Computed values

Zn2Mo3O8 (P63mc) was studied in r2SCAN (remark: doubtful: this method may have relaxed the cell to another structure than the given one), where its theoretical largest spacing between adjacent energy levels near the Fermi level equals 0.881 eV and its theoretical occupied-unoccupied gap equals 0.881 eV. Measurements on it find a band gap of 1.75 eV (polar hexagonal A2Mo3O8 (kamiokite type), single crystal, optical transmittance).

Within HSE06+D3(BJ), a Nb-on-Hf substitution in HfS3 (P2_1/m, #11) (1 out of 12) is found to have a theoretical largest spacing between adjacent energy levels near the Fermi level of 1.436 eV and a theoretical occupied-unoccupied gap of 0.000 eV. Measurements on undoped HfS3 (monoclinic P2_1/m, P21/m) find a band gap of 2.45 eV (single crystal, UV-VIS absorption).

Within HSE06, a P-on-O substitution (site 4 of 4) in CaCuW2O8 (P-1, #2) (1 out of 32) (remark: doubtful) is found to have a theoretical largest spacing between adjacent energy levels near the Fermi level of 1.749 eV.

A neutral vacant O site (site 2 of 4) in Mg3Zn4O7 (C2, #5) (supercell of 28 atoms) was studied in vdW-DF, where its theoretical largest spacing between adjacent energy levels near the Fermi level equals 2.373 eV and its theoretical occupied-unoccupied gap equals 2.373 eV.

BiNbO4 (P-1, #2) was studied in DD-r2SCANH, where its theoretical largest spacing between adjacent energy levels near the Fermi level equals 4.290 eV and its theoretical occupied-unoccupied gap equals 4.290 eV. In the lab, it shows an optical gap of 3.36 eV (at an unstated temperature, by diffuse reflectance, on a polycrystal).

Within evGW@r2SCAN, B1 GaN is found to have a theoretical largest spacing between adjacent energy levels near the Fermi level of 1.886 eV and a theoretical occupied-unoccupied gap of 1.886 eV. In experiments on GaN (hexagonal), the band gap is 3.4 eV (298 K, direct, approximate).

Ti5Pt4NiGe5 (Cm, #8) was studied in HSE06, where its theoretical largest spacing between adjacent energy levels near the Fermi level equals 1.212 eV and its theoretical occupied-unoccupied gap equals 1.212 eV.

Within HSE06, In substituting for Hg in HgF2 (Fm-3m) (1 in 16) is found to have a theoretical largest spacing between adjacent energy levels near the Fermi level of 2.695 eV and a theoretical occupied-unoccupied gap of 0.000 eV.

Within B3PW91, cubic double perovskite Ba2UZnO6 is found to have a theoretical largest spacing between adjacent energy levels near the Fermi level of 3.851 eV and a theoretical occupied-unoccupied gap of 3.851 eV.

A Ba-on-K substitution (site 2 of 3) in ordered Rb0.5K1.5AuP (Pm, #6) (1 out of 12) was studied in r2SCAN+D3(BJ), where its theoretical largest spacing between adjacent energy levels near the Fermi level equals 1.061 eV and its theoretical occupied-unoccupied gap equals 0.000 eV.

CuHgF5 (C2/m, #12) was studied in HSE06 (remark: doubtful), where its theoretical largest spacing between adjacent energy levels near the Fermi level equals 2.352 eV.

Within HSE06, Mg4Cd8Zn4PTe15 (R3m, #160) is found to have a theoretical largest spacing between adjacent energy levels near the Fermi level of 1.813 eV and a theoretical occupied-unoccupied gap of 0.000 eV.